Computed values

When C2Li4N3P [Amm2, no. 38] is calculated with PBEsol, the formation enthalpy is -0.48 eV per atom. We ran LDA on Ge2N2O(110) surface [Cmc21, no. 36] (9.8 Å thick film) and found that its calculated band gap E_g is 2.02 eV. We ran PBEsol+D3(BJ) on the neutral point defect Vac_Si (site 4 of 5) in ordered Sn0.5Si2.5N4 [Pm, no. 6] (periodic cell with 28 atoms) (remark: doubtful: the cell, or its vacuum, may be too small for this result) and found that its calculated maximum gap around the Fermi energy is 2.377 eV and its calculated HOMO-LUMO energy gap ΔE_HL is 0.031 eV. We ran MACE-MPA-0+D3(BJ) (machine-learned potential) on ordered Si1.5Ge0.5N2O [P1, no. 1] and found that its polycrystalline shear modulus in the Voigt-Reuss-Hill approximation is 79.10 GPa, its Hill-averaged Young's modulus is 187.0 GPa and its mixing energy relative to Si2N2O and Ge2N2O in the Cmc21 structure is 2.364 meV atom⁻¹. When Al6MoNb [P4/mmm, no. 123] is calculated with PBE, the lattice parameter along the a axis is 3.831 Å and the unit-cell edge length c is 8.492 Å. When beta1-AlCu3(110) surface [Fm-3m, no. 225] (4.1 Å thick film) is calculated with r2SCAN, the calculated band gap E_g is 0.00 eV. We ran r²SCAN+D3(BJ) on the neutral point defect Vac_Se (next to 1 Hf and 2 Ti) in Hf2Se6Ti [C2/m, no. 12] (27-atom cell, μ_i = μ_i(pure element)) and found that its E_f is 2.80 eV. When the neutral point defect Sb_Al in AlInNSb [P3m1, no. 156] (periodic cell with 36 atoms) is calculated with r²SCAN+rVV10, the D(E) averaged from about 0.4 eV below to about 0.4 eV above E_F is 0.232 states/eV per atom. We ran r2SCAN on CsFeS2 [Imm2, no. 44] and found that its largest local magnetic moment (spin contribution) is 3.268 μB. We ran PBE on ordered Al0.75In0.25Sb0.5As0.5 [Cmm2, no. 35] and found that its average electron effective mass is 0.06 m_0. When GeSiTaTi(100) surface [Pmmn, no. 59] (7.2 Å thick film) is calculated with PBEsol, the vacuum work function is 4.10 eV. Experiment gives KYS2 (R-3m) a band gap of 4.01 eV (doped, band edge in photoluminescence excitation). When the (11-20) surface of KYS2 [R-3m] (8.1 Å film) is calculated with r2SCAN, the calculated band gap E_g is 2.91 eV.